First-principles data

Compound	Space group	System	Method	Remark	Result	expt.
TiNbCN	P-1	neutral titanium antisite on the niobium site, 32-atom cell	r2SCAN	-	average nearest-neighbor outward relaxation at the defect site -0.033 angstrom; largest displacement of a host atom 0.039 angstrom	-
hexagonal zinc sulfide	-	sulfur-site nitrogen, 1 in 18	r2SCAN	-	ΔE_sub 3.4 eV	-
(110)-oriented SnSeS surface	Imma	13.5 Å film	LDA	-	IP 6.0 eV	-
(010)-oriented Ga3AlAs4 surface	Cm	8.1 Å film	HSE06@PBE	-	IP 5.6 eV	-
PbBi	P4/mmm	-	WC	-	near-Fermi-level density of states (DOS, window half-width ≈ 0.2 eV) 0.533 states/eV per atom; Fermi velocity averaged over the Fermi surface 10.97 10⁵ m/s	-
(010)-oriented beta-NaFeO2-type magnesium silicon nitride surface	-	16.2 Å film	HSE06@PBE	doubtful: the k-points may have missed a band edge, or a crossing of bands	IP 6.4 eV	-
(11-20)-oriented InAlPAs surface	R3m	4.1 Å film	HSE06@PBE	-	electron affinity 3.4 eV	-
NiZnSn8	C222	-	r2SCAN+rVV10	-	near-Fermi-level density of states (DOS, window half-width ≈ 0.2 eV) 0.459 states/eV per atom	-
TiZrS3Se	P3m1	zirconium-site vanadium, 1 in 4	PET-OMat-S (machine-learned potential)	doubtful: it includes the strain energy of another functional's geometry	ΔE_sub 2.5 eV	-
Ga3Al3PAs5	P3m1	arsenic-site tin (site 5 of 5), 20% Sn	PBE	doubtful	total spin moment ms of the cell 0.273 μB; largest on-site spin moment 0.093 μB	-
ZrPtS2Se2	Pm	freestanding sheet, 2 layers	HSE06@PBE	doubtful	IP 5.4 eV	-
titanium monosilicide (TiSi)	Cmmm	(100) surface plane, 3.7 Å film	PBE	-	workfunction 3.7 eV	-
(100)-oriented BaCdPF surface	P4/nmm	6.4 Å film	GLLB-SC	-	theoretical min. direct gap 2.039 eV	-
HfTiN2	P4/mmm	(110) surface, 4.3 Å film	PBE	-	surface energy per unit area 1.4 J m⁻²	-
CuAl	P4/mmm	-	PBE	-	E_f -0.2 eV per atom	CuAl (η2, C2/m): formation enthalpy -39.9 kJ/mol
Ge2Si3C3Sn2	P3m1	carbon-site boron (site 1 of 3), 1 in 9	r2SCAN	-	near-Fermi-level density of states (DOS, window half-width ≈ 0.4 eV) 0.058 states/eV per atom	-
W3S4Se2	Cm	neutral tungsten antisite on the selenium site (site 2 of 2), 27-atom cell	rev-vdW-DF2	-	total spin moment ms of the cell 1.999 μB; largest on-site spin moment 1.314 μB	-
Mg3ZnO4	P3m1	-	LDA	-	lattice parameter a 3.213 angstrom; cell parameter along the c axis 10.30 angstrom; crystal density 3.647 g/cm3; mean nearest-neighbour distance 1.953 angstrom; minimum interatomic distance 1.945 angstrom	-
(001)-oriented C54 titanium disilicide surface	Fddd	8.6 Å film	PBEsol	-	workfunction 3.7 eV	TiSi2 (Fddd): work function 4.53 eV (photoemission in ultrahigh vacuum)
titanium tribromide (TiBr3)	R-3	-	MACE-MPA-0 (machine-learned potential)	doubtful: it includes the strain energy of another functional's geometry	E_f -1.4 eV per atom	formation enthalpy -131.5 kcal/mol (BiI3 type, 298 K)
(11-20)-oriented CdHgSTe surface	P3m1	4.4 Å film	PBE	-	theoretical min. direct gap 1.860 eV	-
CrO3	Ama2	F substituting for O (site 3 of 3), 1 in 24	rVV10	-	total spin moment ms of the cell 1 μB; largest on-site spin moment 0.287 μB	-
Bi4S3Te3	P1	neutral Te vacancy (next to 6 Bi), 30-atom cell, from the pure elements	PET-OMat-S+D3(BJ) (machine-learned potential)	-	formation energy E_f 1.7 eV	-
InGaSe2	Cm	freestanding sheet, 1 layer	r2SCAN	doubtful: it includes the strain energy of another functional's geometry	E_f -0.7 eV per atom	-